Simulation summary

At the EAM (force field) level, Fe₅Pd in P3̄m1 shows a bulk modulus of 121 GPa.
At the PBE level, VCr₃C₄ in Pmmm (constrained to the VCr₃N₄ lattice) shows a net magnetic moment of 0.49 μB/atom.
At the LAK level, Pb3ZrTi2O9 in P4mm shows a volume of 14.0 Å³/atom.
At the LDA level, LaLuO₃ in P3m1 (-0.8% isotropic strain within the (0001) plane) shows a computed band gap of 4.03 eV. In the lab, LaLuO3 (Pnma) shows an optical gap of 5.6 eV (at an unstated temperature, on a single crystal).
According to SevenNet-l3i5 (machine-learned potential), TaO2 in I41/amd has a formation energy of -2.57 eV/atom.
At the r2SCAN level, CsCl-type CdY shows a density of 6.410 g/cm³, a mean distance to the nearest neighbour of 3.236 Å, a lattice constant a of 3.736 Å and a mean distance from the Cd site to its 8 nearest neighbours of 3.236 Å. When CdY (Pm-3m) is measured, a = 3.719 Å (diffraction).
According to PBE, a 2D slab of Hf₂Se₃S (+1.6% uniaxial strain along the shortest lattice vector) has a mean electron effective mass of 0.35 m_e.
According to PW91, rhombohedral GeSe (+1% isotropic strain within the (0001) plane) has a computed band gap of 0.27 eV. When unstrained GeSe (Pnma) is measured, the band gap is 1.0 eV (single crystal, optical absorption).
According to PBEsol, Co₂GeSi in P2₁ has a lattice constant a of 4.485 Å, a lattice constant b of 4.486 Å, a lattice constant c of 4.496 Å, a density of 8.026 g/cm³, a mean distance to the nearest neighbour of 2.327 Å and a β of the conventional cell of 90.54 °.
According to MACE-MPA-0 (machine-learned potential), Zr₃GeO₈ in I4̄2m has a volume of 11.4 Å³/atom. In experiments on it, the volume is 10.91 Å³/atom (diffraction).
According to HSE03, NaLiS2 in P3m1 (P3m1 order with 50% unlike pairs) has a computed band gap of 2.02 eV.
At the PBE level, Li2Cu in R3m shows a formation energy of 0.02 eV/atom.
At the Stillinger-Weber (force field) level, Hg₅Se₂Te₃ in R3m (+2% isotropic strain within the (001) plane) (remark: without LO-TO splitting) shows a highest zone-center phonon frequency of 199 cm-1.
According to GFN1-xTB (tight binding), Nb₂S₃Se in P3̄m1 (P3̄m1 ordering, 5% unlike pairs) has a density of states within about 0.4 eV of the Fermi level of 1.005 states/eV per atom and an energy relative to the P3m1 order with 20% unlike pairs of 7.057 meV/atom.
According to HSE06@PBE, TaNbO₅ in Pm (uniaxial [001] strain of +1.5%) has a computed band gap of 3.74 eV.
According to r2SCAN, a 2D slab of Sc₂Se₂Te has a hole mass (harmonic mean over directions) of 0.204 m_e.
At the PET-OMat-S (machine-learned potential) level, PtCoCuAl in P4mm shows a bulk modulus of 166 GPa.
At the r2SCAN+D3(BJ) level, NbW₃S₈ in Pmm2 shows a longest distance from S to its first shell of neighbours of 2.456 Å.
According to r2SCAN+rVV10, Mg₃GaAlO₆ in R3m (uniaxial [0001] strain of +0.5%) (remark: doubtful) has a hole mass (harmonic mean over directions) of 3.059 m_e.
According to MACE-MPA-0 (machine-learned potential), ScInN₂ in R3̄m (+1% isotropic strain within the (101̄0) plane) has an energy relative to the unstrained cell of 2.243 meV/atom and a mean in-plane stress, positive in tension of 2.883 GPa.
According to PET-MAD-S 1.6 (machine-learned potential), Mg₅Se₄Te in I4̄m2 has an elastic constant C44 of 24.50 GPa, a Poisson's ratio (Hill average) of 0.332, a longitudinal speed of sound in a polycrystal of 4.468 km/s, a transverse speed of sound in a polycrystal of 2.240 km/s and an elastic Debye temperature of 247.1 K.
At the vdW-DF-cx level, TaP in P-62m shows a formation energy of -0.35 eV/atom.
According to PBEsol, Cs₃LuI₃Br₃ in R3m (P = 1 GPa) has a computed band gap of 3.72 eV.
According to PET-OMAD-S+D3(BJ) (machine-learned potential), TiO₂ in Fd3̄m has a volume of 23.9 Å³/atom. Experimentally, TiO2 (P42/mnm) has a volume of 10.39 Å³/atom (300 K, diffraction).
According to PBE, fcc Ru has a density of states within about 0.2 eV of the Fermi level of 1.058 states/eV per atom and a mean Fermi velocity of 6.927 10⁵ m/s.
According to r2SCAN, WTaFe₂ in Fm3̄m has an elastic Debye temperature of 320.4 K.
According to SevenNet-l3i5 (machine-learned potential), Nb₅C₆ in P6₃/mcm has a volume of 12.4 Å³/atom.
According to PBEsol, Zn2Sn3O8 in C2/m (at 4.5 GPa) has a longest distance from Sn to its first shell of neighbours of 2.111 Å and a change in volume of -3.421 %.
According to rev-vdW-DF2, SnReSe₄ in P2/m has a volume of 23.2 Å³/atom.
At the MACE-MPA-0 (machine-learned potential) level, TiWRuAl₂ in I4mm (uniaxial [100] strain of +1%) shows an energy relative to the unstrained cell of 0.879 meV/atom and a uniaxial stress, positive in tension of 1.878 GPa.
According to PBEsol+SOC, NaCl-type HgTe has a volume of 26.9 Å³/atom. In the lab, HgTe (F-43m) shows a volume of 33.50 Å³/atom (diffraction).
According to rSCAN, CrVO₄-III (remark: doubtful: it includes the strain energy of another functional's geometry) has a formation energy of -2.49 eV/atom.